r2SCAN+rVV10 gives hexagonal Lu5Ga3 (space group P63/mcm, No. 193) a cell volume per atom of 23.5 Å3/atom.

r2SCAN gives V32N3 (space group P2/m) a cell volume per atom of 12.6 Å3/atom.

r2SCAN gives orthorhombic La2ZnO4 (space group Cmce, No. 64) a cell volume per atom of 14.0 Å3/atom.

r2SCAN+rVV10 gives rhombohedral CsSmSe2 (space group R-3m, No. 166) a cell volume per atom of 33.2 Å3/atom.

r2SCAN+rVV10 predicts that Ba4As3 (space group I-43d) has a cell volume per atom of 34.8 Å3/atom.

r2SCAN predicts that monoclinic Ta44VB90 (space group C2/m, No. 12) has a cell volume per atom of 9.1 Å3/atom.

r2SCAN predicts that cubic Mn2FeRh (space group F-43m, No. 216) has a cell volume per atom of 13.6 Å3/atom.

r2SCAN gives tetragonal strontium magnesium tungstate a cell volume per atom of 12.3 Å3/atom.

r2SCANh predicts that ScIn7Al24P32 (space group P-43m) has a cell volume per atom of 21.6 Å3/atom.

r2SCAN+rVV10 gives α-phosphorus sesquisulfide a cell volume per atom of 24.5 Å3/atom. In the lab, P4S3 (Pnma) shows a volume of 24.29 Å³/atom (diffraction).

r2SCAN+D4 gives monoclinic SbTeSe (space group C2/m, No. 12) a cell volume per atom of 30.8 Å3/atom.

r2SCAN+rVV10 gives ZrSn2S4 (space group Pbam) a cell volume per atom of 25.5 Å3/atom.

r2SCAN predicts that rhombohedral Nb2Be17 (space group R-3m, No. 166) has a cell volume per atom of 8.8 Å3/atom.

r2SCAN gives trigonal Zr16O (space group P3m1, No. 156) (non-spin-polarized) a cell volume per atom of 22.9 Å3/atom.

r2SCAN predicts that cubic Y3AgN (space group Pm-3m, No. 221) has a cell volume per atom of 22.0 Å3/atom.

r2SCAN gives Zr32GeTe31 (space group Cm) a cell volume per atom of 24.7 Å3/atom.